PbTaS2 (P6_3/mmc, No. 194) was studied in TPSS (remark: doubtful), where its density of electronic states g(E) within roughly 0.2 eV on either side of the Fermi level equals 0.359 states/eV per atom. A two-dimensional crystal of BO2N (+0.5% uniaxial strain in its plane, at right angles to a shortest lattice vector) was studied in DFT-PBEsol (remark: doubtful), where its EA equals 7.24 eV. Within rSCAN, Ti3NbSi8 (Pmm2, No. 25) is found to have a theoretical band gap Eg of 0.00 eV. zinc-blende boron arsenide (-2.4% biaxial strain in the (001) plane) was studied in PET-OMat-S (machine-learned potential), where its average volume per atom equals 13.5 Å3/atom. Experimentally, unstrained BAs (F-43m) has a volume of 13.63 Å³/atom (diffraction). ordered Ge0.25Sn0.75O (P4/mmm, No. 123) was studied in rev-vdW-DF2, where its average volume per atom equals 15.8 Å3/atom. Within Stillinger-Weber (force field), Hg2Zn2S2TeSe (Pm, No. 6) is found to have a K0 of 69 GPa. Within DFT-PBEsol, wurtzite gallium antimonide (P6_3mc, No. 186) is found to have an average volume per atom of 28.5 Å3/atom. Within MS2, Nb6BiSb (Pm-3) (+4.5% shear strain between [001] and [110]) is found to have a density of electronic states g(E) within roughly 0.2 eV on either side of the Fermi level of 0.448 states/eV per atom. CuAu-ordered In0.5Ga0.5Sb was studied in vdW-DF, where its K0 equals 34 GPa. ZrHfCr2N4 (Cmmm, No. 65) (-4.5% biaxial strain in the (001) plane, other dimensions held) was studied in DFT-PBE, where its average distance from each atom to its closest neighbor equals 2.092 Å, its shortest Zr nearest-neighbour distance equals 2.107 Å and its longest center-to-vertex distance in the Zr coordination polyhedron equals 2.180 Å. Within rSCAN, RuSi2 (Fm-3m, No. 225) (on the lattice of NiSi2) is found to have a density of electronic states g(E) within roughly 0.2 eV on either side of the Fermi level of 0.592 states/eV per atom and an avg. Fermi velocity vF of 6.572 10⁵ m/s. Within GFN1-xTB (tight binding), 3C-SiC (F-43m) (+1% biaxial strain in the (001) plane) is found to have a conduction-band effective mass of 0.44 m_e. Experimentally, unstrained SiC (zincblende, F-43m) has an electron mass of 0.31 m_e. Within DFT-PBE, Sn2NiCu3Ag2 (Pm, No. 6) is found to have a density of electronic states g(E) within roughly 0.2 eV on either side of the Fermi level of 0.412 states/eV per atom. zinc-blende ZnSe was studied in DFT-PBE (remark: doubtful), where its static k value equals 10.8. Experimentally, it has a static permittivity of 9.2 (300 K). Within SevenNet-l3i5 (machine-learned potential), ordered Al1.5Ga0.5O3 (R3, No. 146) is found to have an average volume per atom of 9.1 Å3/atom. PbSi3C (C2/m, No. 12) was studied in DFT-r2SCAN (remark: doubtful: it includes the strain energy of another functional's geometry), where its ΔEf equals 0.37 eV per atom. Within r2SCAN+rVV10, Sn2GeC5 (P3m1) is found to have a density of electronic states g(E) within roughly 0.4 eV on either side of the Fermi level of 0.125 states/eV per atom. SnGe2Se3 (P-3m1, No. 164) was studied in DFT-PBEsol, where its ΔEf equals -0.30 eV per atom. W3Ti (R-3m) (on the lattice of W3Mo) was studied in LDA (VWN), where its density of electronic states g(E) within roughly 0.2 eV on either side of the Fermi level equals 0.871 states/eV per atom and its avg. Fermi velocity vF equals 4.824 10⁵ m/s. Ni3CdO4 (Pm-3m, No. 221) (+1% uniaxial strain along [111]) was studied in DFT-r2SCAN (remark: doubtful), where its magnetic moment per atom equals 0.75 μB per atom. Within PBE+SOC, ZnCuSe2 (R3m, No. 160) is found to have a theoretical band gap Eg of 0.00 eV. Within PBE0@PBE, lithium hydroxide (LiOH) (P4/nmm, No. 129) is found to have a theoretical band gap Eg of 6.93 eV. Within DFT-r2SCAN, AlIn3As4 (Cm) is found to have a calculated density of 5.167 g/cm^3, an average distance from each atom to its closest neighbor of 2.550 Å, a unit-cell edge length a of 15.71 Å, a unit cell dimension b of 4.231 Å, a c of 7.324 Å and a cell angle beta (conventional cell) of 117.7 degrees. CsRbCl2 (P4/mmm) was studied in DFT-PBE, where its ΔEf equals -1.93 eV per atom. Within DFT-r2SCAN, Al3Zr4C6 (P6_3/mmc, No. 194) (+1% uniaxial strain along [11-20]) is found to have an average strain perpendicular to the loading direction of -0.203 %. ScMgSe2I (I-4m2, No. 119) (at 1.5 GPa) was studied in HSE03, where its theoretical band gap Eg equals 2.46 eV. NbTa2N3 (R32, No. 155) (+1.6% biaxial strain in the (10-10) plane) was studied in DFT (LDA), where its strain energy per atom equals 12.76 meV per atom and its average in-plane stress (σxx + σyy)/2 (tensile > 0) equals 12.35 GPa. ordered Ge0.25Si0.75 (P2/m, No. 10) (+2.4% biaxial strain in the (001) plane) was studied in GFN1-xTB (tight binding), where its lowest optical phonon frequency at Γ (imaginary shown as negative) equals 71.50 1/cm. Within DFT-PBEsol, tetragonal BaTiO3 (P4mm) (+1% uniaxial strain along [001]) (remark: without LO-TO splitting) is found to have an ω_max(Γ) of 535 1/cm. As measured, unstrained BaTiO3 (P4mm) has a highest zone-centre phonon of 515 cm⁻¹ (single crystal, Raman). Within DFT-PBEsol, PbHfO3 (P4mm) (-0.8% uniaxial strain along [001]) is found to have a theoretical band gap Eg of 2.19 eV. Measurements on unstrained PbHfO3 (perovskite, Pbam) find a band gap of 3.4 eV (optical measurement). Na2Ti2Sb2O (I4/mmm) (-1.2% biaxial strain in the (001) plane) was studied in DFT-PBE, where its density of electronic states g(E) within roughly 0.2 eV on either side of the Fermi level equals 0.525 states/eV per atom, its electron spin polarization in an energy window around EF equals -14.61 %, its largest atomic spin magnetic moment equals 0.115 Bohr magnetons, its strain energy per atom equals 2.844 meV per atom and its average in-plane stress (σxx + σyy)/2 (tensile > 0) equals -1.765 GPa. tetragonal barium peroxide (I4/mmm, No. 139) (+1.5% uniaxial strain along [110]) was studied in DFT-PBEsol, where its strain energy per atom equals 1.374 meV per atom and its applied uniaxial stress (σ > 0 for tension) equals 1.921 GPa.